Calculated properties

GaAlB2N4 (space group Amm2), [100] axis strained uniaxially by +2%; vdW-DF-cx; volume: 8.5 Å³ per atom
CaMg2Al2 (space group Cm), on the lattice of BaMg2Al2; PBEsol; density of states N(E) averaged over approximately E_F ± 0.2 eV: 0.444 states/eV per atom
CsCl-type SiRu (space group Pm-3m); PBE; bulk modulus: 255 GPa
MgZn5Se3Te3 (space group P3m1), under +3.38% shear between [11-20] and [0001]; PBEsol; harmonic average of the effective mass of holes over crystal directions: 0.240 mₑ; strain energy: 1.566 meV per atom; tangential stress: 0.571 GPa
cubic BaTiO3 (space group Pm-3m); GW (G0W0@LDA); calculated band-gap energy: 3.14 eV [experiment: band gap = 3.41 eV (thermal gap from high-temperature equilibrium conductivity (above 600 C), conductivity minimum vs PO2)]
Ta2WSi3C6 (space group P3m1); PET-OMAD-S (machine-learned potential); bulk modulus: 214 GPa
cubic NbC, -0.8% (001) biaxial strain; PET-OMat-S (machine-learned potential); lowest zone-center optical phonon frequency (negative if imaginary): 467.5 cm⁻¹
Zr3TaC4 (space group Pm-3m); PBEsol; volume: 12.2 Å³ per atom
Ni3Sn4 (space group C2/m), -2% (100) biaxial strain; PBEsol; volume: 17.1 Å³ per atom [experiment: unstrained Ni3Sn4 (C2/m): volume = 17.86 Å³/atom (diffraction)]
Ba2ZrSnO6 (space group P4/mmm); WC; electron band mass: 0.40 mₑ
corundum V2O3, [0001] axis strained uniaxially by +2.4%; PBE; maximum atom-resolved spin moment: 1.038 μ_B [experiment: unstrained V2O3 (R-3c): ordered moment = 1.2 μB (for V)]
RbLiMgF4 (space group P4/mmm), 8 GPa; PBE; electron band mass: 0.58 mₑ
HfSiO4 (space group Ima2); SevenNet-0 (machine-learned potential); volume: 25.5 Å³ per atom [experiment: HfSiO4 (I41/amd): volume = 10.73 Å³/atom (diffraction)]
CsCl-type MgAu; PET-OMat-S (machine-learned potential); formation energy from the elements: -0.62 eV atom⁻¹
GaAlNP (space group P3m1); r2SCAN+rVV10; calculated band-gap energy: 0.00 eV
Cd3BeS2Se2 (space group P3m1); RPBE (remark: doubtful); lowest zone-center optical phonon frequency (negative if imaginary): 31.91 cm⁻¹